DFT results

BaCuSe3Sn (P21/m), -1% biaxial strain parallel to (010) by MACE-MPA-0 (machine-learned potential) -> volume 28.0 Å³ per atom
MgPb2Te4Zn (P3m1) by PBEsol -> volume 37.0 Å³ per atom
C5Hf2Nb2W (R3m) by PBEsol -> volume 11.3 Å³ per atom
Ba3OsSb2O6 (P-3m1) by r2SCAN -> volume 17.0 Å³ per atom
CS14 (R-3m), at 6 GPa by LDA -> volume 18.5 Å³ per atom; vs experimental value: CS14 (R-3m) at ambient pressure: volume = 25.30 Å³/atom (diffraction)
TiRuAl2 (F-43m), +0.75% biaxial strain in the (111) plane by PBEsol -> volume 14.3 Å³ per atom
CrIr5Sc6 (Immm), at 3 GPa by PBEsol -> volume 16.1 Å³ per atom
Bi2CoCrO6 (P-1) by PBE+U -> volume 12.5 Å³ per atom
Pt2Cu3Al5 (P4/mmm) by EAM (force field) (remark: doubtful: it relaxed to a cell whose proportions differ from the given one's by over 8%) -> volume 14.7 Å³ per atom
AuClS2 (C2221), -0.5% uniaxial deformation along [100] by HSE06+D3 -> volume 25.2 Å³ per atom
FPoTl3 (Pm-3m) by HSE06 -> volume 30.5 Å³ per atom
F6NiSb (R-3) by WC (remark: doubtful: it relaxed to a cell whose proportions differ from the given one's by over 8%) -> volume 15.9 Å³ per atom
Ga2BN3 (Imm2) by WC -> volume 9.4 Å³ per atom
tin (Pm-3m) by PBEsol -> volume 28.0 Å³ per atom; vs experimental value: Sn (I41/amd): volume = 27.06 Å³/atom (298 K, diffraction)
Br4CrLi2 (C2/m) by PBEsol -> volume 22.7 Å³ per atom
cubic calcium metasilicate perovskite (Pm-3m), -1.5% biaxial strain parallel to (001) by SevenNet-0 (machine-learned potential) -> volume 9.2 Å³ per atom; vs experimental value: unstrained CaSiO3 (P-1): volume = 12.56 Å³/atom (diffraction)
MnCoFe2 (P4/mmm), +1.5% uniaxial strain along [001] by MEAM (force field) -> volume 11.8 Å³ per atom
I2KTl (R-3m), at 2 GPa by N12 -> volume 39.5 Å³ per atom
GeLiPdSc (P4222) by PBEsol -> volume 16.0 Å³ per atom
Co8MoNb2Ta (P3m1) by PET-OMat-S (machine-learned potential) -> volume 12.5 Å³ per atom
In3Se (Imm2) by PBEsol (remark: doubtful: it relaxed to a cell whose proportions differ from the given one's by over 8%) -> volume 25.9 Å³ per atom
GeMg6O8 (Fm-3m) by r2SCAN -> volume 9.8 Å³ per atom
PSiTa (P4/nmm) by SevenNet-l3i5 (machine-learned potential) -> volume 15.3 Å³ per atom
As5Bi3Te6 (Pm), -1% biaxial strain parallel to (001) by r2SCAN -> volume 30.3 Å³ per atom
As3Ga5NP (P1), P1 ordering, 45% unlike pairs by GFN1-xTB (tight binding) -> volume 21.0 Å³ per atom
AgGa2Mg6 (P-62m) by PBEsol -> volume 19.5 Å³ per atom
γ-nitrogen (N) by MACE-MPA-0+D3(BJ) (machine-learned potential) (remark: doubtful: it relaxed to a cell whose proportions differ from the given one's by over 8%) -> volume 24.2 Å³ per atom
TaS2 (R-3m) by r2SCAN+D3(BJ) -> volume 19.6 Å³ per atom; vs experimental value: TaS2 (Fmm2): volume = 35.06 Å³/atom (diffraction)
Al5Ni2Ru3 (P2/m) by MACE-MPA-0 (machine-learned potential) -> volume 13.0 Å³ per atom
MoTa3W2 (Cmmm) by PET-MAD-S 1.6 (machine-learned potential) -> volume 16.8 Å³ per atom
CuAu-ordered copper indium diselenide by PET-OMat-S (machine-learned potential) -> volume 25.4 Å³ per atom; vs experimental value: CuInSe2 (I-42d): volume = 24.26 Å³/atom (diffraction)
IrMnRuTi (P42/mmc) by PBEsol -> volume 13.7 Å³ per atom